Computed values

NdGaO3 in R-3c | GGA-PBE | highest spin magnetic moment among all atomic sites: 3.001 μ_B [lab value: NdGaO3 (Pnma): ordered moment = 1.1 μB (for Nd, roughly, below about 1 K, by neutron diffraction, on a powder)]
rhombohedral MnBiSbTe4 in R3m, no. 160 | SCAN | highest spin magnetic moment among all atomic sites: 4.311 μ_B
tetragonal Ba3GeO5 in I4/mcm, no. 140, neutral Ba vacancy defect (Vac_Ba) (8-fold site), 36-atom host supercell | DFT-LDA | highest spin magnetic moment among all atomic sites: 0.493 μ_B
fluorite-type barium fluoride, neutral Ba vacancy defect (Vac_Ba), 24-atom host supercell | GGA-PBEsol | highest spin magnetic moment among all atomic sites: 0.146 μ_B
monoclinic Ca3MnO4 in C2/m, no. 12, (010) slab, thickness t = 8.3 Å | GGA-PBEsol (remark: doubtful) | highest spin magnetic moment among all atomic sites: 3.811 μ_B
monoclinic SnGe3Si2N8 in Pm, no. 6, In replacing Si (In_Si) (site 1 of 2), 1 in every 4 substituted | rSCAN | highest spin magnetic moment among all atomic sites: 0.258 μ_B
monoclinic Al2GeSiO7 in Cm, no. 8, F replacing O (F_O) (site 5 of 5), 3.57% F substitution | HSE06@PBE (remark: doubtful: differences from other cells or methods may come from unequal k-meshes, smearings or other settings) | highest spin magnetic moment among all atomic sites: 0.244 μ_B
LaCeCl6 in P-6 | GGA-PBEsol | highest spin magnetic moment among all atomic sites: 0.976 μ_B
Hf2TiNbO8 in I-4m2 | GGA-PBEsol | highest spin magnetic moment among all atomic sites: 0.459 μ_B
rhombohedral MgNiO2 in R-3m, no. 166, (10-10) slab, thickness t = 3.5 Å | GGA-PBE | highest spin magnetic moment among all atomic sites: 1.490 μ_B
rhombohedral Sc2BiFeO6 in R3, no. 146 | SCAN | highest spin magnetic moment among all atomic sites: 4.089 μ_B
rhodochrosite (manganese carbonate) in R-3c, no. 167 | PBEsol+U | highest spin magnetic moment among all atomic sites: 4.293 μ_B [lab value: ordered moment = 5 μB (calcite, for Mn)]
orthorhombic TiRuO4 in Cmmm, no. 65, (100) slab, thickness t = 9.7 Å | GGA-PBEsol (remark: doubtful) | highest spin magnetic moment among all atomic sites: 1.033 μ_B
TiBr3 in R-3, sheet, 1 layer | r2SCAN+rVV10 | highest spin magnetic moment among all atomic sites: 0.891 μ_B
cubic BaSrSbVO6 in F-43m, no. 216 | GGA-PBEsol | highest spin magnetic moment among all atomic sites: 1.778 μ_B
trigonal GaAlSb2 in P3m1, no. 156, neutral Al vacancy defect (Vac_Al) (site 3 of 3), 36-atom host supercell | RPBE | highest spin magnetic moment among all atomic sites: 0.096 μ_B
VCr3O4Br4, sheet | PBE+rVV10L+U | highest spin magnetic moment among all atomic sites: 3.094 μ_B
monoclinic MnCdV2O7 in C2, no. 5 | AM05 (remark: not the ground state) | highest spin magnetic moment among all atomic sites: 4.229 μ_B
monoclinic Li4Co3OF8 in Cm, no. 8 | GGA-PBEsol | highest spin magnetic moment among all atomic sites: 2.538 μ_B
rhombohedral MgCuO3 in R-3, no. 148, (0001) slab, thickness t = 9.1 Å | r2SCAN+D3(BJ) | highest spin magnetic moment among all atomic sites: 0.903 μ_B
hexagonal RbFeCl3 in P6_3/mmc, no. 194 | r2SCAN meta-GGA | highest spin magnetic moment among all atomic sites: 3.544 μ_B [lab value: ordered moment = 2 μB (for Fe, 1.6 K, neutron powder diffraction)]
monoclinic GeSi2O6 in C2, no. 5, neutral Ge vacancy defect (Vac_Ge), 36-atom host supercell | GGA-PBEsol (remark: doubtful) | highest spin magnetic moment among all atomic sites: 0.538 μ_B
orthorhombic LiMgVO4 in Cmcm, no. 63, neutral Mg-on-vanadium antisite (Mg_V), 28-atom host supercell | PBEsol+U | highest spin magnetic moment among all atomic sites: 0.723 μ_B
cubic VCoSb in F-43m, no. 216 | GGA-PBEsol | highest spin magnetic moment among all atomic sites: 1.060 μ_B